crystal; symmetry; case; theory; calculated energy band gap [eV]; experimental value
TiO2; R32; on the lattice of SnO2; HSE06 hybrid DFT; 4.67; unstrained TiO2 (anatase, I41/amd): band gap = 3.18 eV
15R-CSi; -; +0.5% uniaxial strain along [0001]; DFT (PBEsol); 1.82; unstrained CSi (15R, R3m): band gap = 3.02 eV
alpha-N4Si3; -; -3.6% biaxial strain in the (0001) plane; HSE06@PBE; 6.75; unstrained N4Si3 (P31c): optical gap = 5.6 eV (powder, diffuse reflectance edge)
NbS2Se2Ta; -; nanosheet; AM05; 0.00; -
Co7Mn; #123; -; DFT (PBE); 0.00; -
GeO8Si3; #5; at 16 GPa; GW (G₀W₀@PBE); 7.69; -
Cl3CsIRb3; #221; -; r2SCAN meta-GGA; 4.94; -
In3GaN4; P3m1; +1.6% uniaxial strain along [0001], other dimensions held; HSE06 hybrid DFT; 0.73; -
Nb2O5; Cmmm; -; r2SCAN meta-GGA; 1.92; Nb2O5 (amorphous): band gap = 3.4 eV
Mo2N7W5; #187; +1.5% shear strain between [0001] and [11-20]; DFT-LDA; 0.00; -
orthorhombic BaO3Ti; -; -1.6% biaxial strain in the (001) plane; DFT (PBE); 2.37; unstrained BaO3Ti (tetragonal, P4mm): band gap = 3.2 eV (approximate)
Ni3Pd2RuSi3; #38; +3% biaxial strain in the (001) plane, other dimensions held; revPBE; 0.00; -
O8Ti3Zr; #21; +0.8% biaxial strain in the (010) plane; HSE03; 3.41; -
O9Sr3Ti2Zr; #65; -2.25% biaxial strain in the (001) plane; DFT (PBEsol); 2.14; -
Ga3Al2N5; I-4m2; +0.5% uniaxial strain along [001]; WC; 2.32; Al0.4Ga0.6N (alloy, wurtzite, P63mc): band gap = 4.22 eV (film, 295 K, optical transmission)
Ba2HfO4; I4/mmm; at 8 GPa; HSE06@PBE; 4.93; -